[r2SCAN] La₃AsS₃(011̄2) surface (R3c): surface energy = 0.82 J/m²
[r2SCAN] ScPd(110) surface (Pm3̄m): work function = 3.61 eV
[r2SCAN] spinel MnCr₂S₄: bulk modulus = 88 GPa
[r2SCAN] Al₄GeP₃(221) surface (P4̄3m): surface energy = 0.80 J/m²
[r2SCAN] VW₂CoB₃(010) surface (Cmcm), treated as non-magnetic: surface energy = 3.61 J/m²
[r2SCAN] Rb₁₇Na₆InAl₈F₄₈ (Fm3̄m): shear modulus = 23 GPa, Young's modulus = 60 GPa
[HSE06] CuGe₂BP₄ (I4̄): computed band gap = 0.76 eV
[r2SCAN] TaNiP (Pnma): bulk modulus = 248 GPa
[r2SCAN] Mn2Fe3O2 (I4/mmm): net moment = 2.49 μB per atom
[r2SCAN] CuGaAl₂As₂S₂ (P4̄m2): density = 4.07 g/cm³, energy above competing phases = 39 meV/atom, cohesive energy = 3.91 eV/atom
[r2SCAN] V₃Co₄Be₇Si(110) surface (Fm3̄m): surface energy = 2.80 J/m²
[PBEsol] RbWO₃ (Pm3̄m): density = 8.52 g/cm³, energy above competing phases = 33 meV/atom, states at Fermi level = 0.20 per eV per atom
[r2SCAN] Ba₂HgO₃ (Immm): net moment = 0.00 μB per atom
[r2SCAN] Heusler LiIrGa₂: volume = 13.7 Å³ per atom [experiment: volume = 13.53 Å³/atom (diffraction)]
[r2SCAN] NaLa₁₂Sn₂VO₂₄ (R3): energy of formation = -3.23 eV per atom
[r²SCANh] BaMg₅Nb₅O₁₇(PO₄) (P1), treated as non-magnetic: volume = 13.2 Å³ per atom
[LDA] Hf6Pd16Si7 (Fm-3m): bulk modulus = 214 GPa
[r2SCAN] ZnO (Pmmn): volume = 11.1 Å³ per atom [experiment: ZnO (P63mc): volume = 11.90 Å³/atom (298 K, diffraction)]
[r2SCAN] KIrPtSiAs (Imm2): energy of formation = -0.54 eV per atom
[r2SCAN] Ag3BiRu2(SO4)6 (P-1): energy of formation = -1.20 eV per atom
[r2SCAN] KPdNb₃O₉(111) surface (Pnc2): surface energy = 1.07 J/m²
[r2SCAN] Ca₁₅PoS₁₄ (Immm), neutral S-site vacancy, μ_S at the S-rich limit: defect formation energy = 5.35 eV
[r2SCAN] HgSi₂O₄(0001) surface (R3̄m) (remark: may be polar): surface energy = 1.40 J/m²
[HSE06] Li₁₁InMo₆O₂₄ (P1): net moment = 0.00 μB per atom
[r²SCAN+rVV10] CsScO2 (C2/c): density = 3.69 g/cm³, energy above competing phases = 201 meV/atom, cohesive energy = 5.44 eV/atom
[PBE0] CrTaO₄ (I4₁md): computed least direct gap = 4.84 eV, density = 7.59 g/cm³, energy above competing phases = -19 meV/atom [experiment: CrTaO4 (alloy, P42/mnm): band gap = 2.82 eV (UV-vis diffuse reflectance)]
[r2SCAN] AlZr₃GeSiSe₃ (P4̄m2): elongation of the equilibrium shape = 1, flatness of the equilibrium shape = 4.63, share of the equilibrium shape on its main form of face = 68 %, mean surface energy of the equilibrium shape = 0.58 J/m², formation energy of a 5 nm particle = -1.030 eV per atom, sphericity of the equilibrium shape = 0.64
[r2SCAN] W₄O₁₃ (P1): largest atomic moment = 0.57 μB, magnetisation = 0.00 T
[RPBE] Sc₂NbN₃ (I4/mmm), slab: large: adsorption energy of O by RPBE = 0.20 eV
[r2SCAN] Co3Ir7 (C2/m): net moment = 0.00 μB per atom
[r2SCAN] Mg₁₂Zn₃GaSe₁₆(011̄2) surface (R3m): surface energy = 0.48 J/m²
[r2SCAN] RbGeOF(010) surface (Pna2₁): ionization potential = 3.78 eV